Computed values

According to PBEsol, monoclinic MgCa2N2 [C2/m] (+1% (001) biaxial strain) has a volume of 17.2 Å³ per atom.

At the MEAM (force field) level, Cr3Si-type PtV3 (-0.75% uniaxial deformation along [110]) shows a volume of 14.0 Å³ per atom. When unstrained PtV3 (Pm-3n) is measured, the volume is 13.95 Å³/atom (diffraction).

According to MS-B86bl, B3P2Sb [Imm2] (at 2 GPa) has a volume of 13.4 Å³ per atom.

At the rMS-RPBEl level, orthorhombic PdPt [Pmmn] shows a volume of 14.8 Å³ per atom.

At the PET-MAD-S 1.6 (machine-learned potential) level, orthorhombic Ge2Sn4SiC [Amm2] (-0.8% uniaxial deformation along [100]) shows a volume of 24.9 Å³ per atom.

According to r2SCAN-L, cubic HfK2TeO6 [Fm-3m] (-1.2% uniaxial deformation along [001]) has a volume of 12.7 Å³ per atom.

At the PBEsol level, monoclinic Sn2SiGe5 [Cm] shows a volume of 25.1 Å³ per atom.

At the BEEF-vdW level, monoclinic Sn4Se3S3 [P2/m] shows a volume of 27.2 Å³ per atom.

According to r2SCAN0, orthorhombic AlGa5P6 [C222] has a volume of 20.1 Å³ per atom.

At the PET-MAD-S 1.6 (machine-learned potential) level, hexagonal AgRbTe [P-6m2] shows a volume of 34.9 Å³ per atom.

At the HISS+SOC level, orthorhombic Hg3CdRh2 [Cmmm] (-3% uniaxial deformation along [010]) shows a volume of 17.5 Å³ per atom.

According to rVV10, rhombohedral AuLaSTe [R-3m] has a volume of 29.4 Å³ per atom.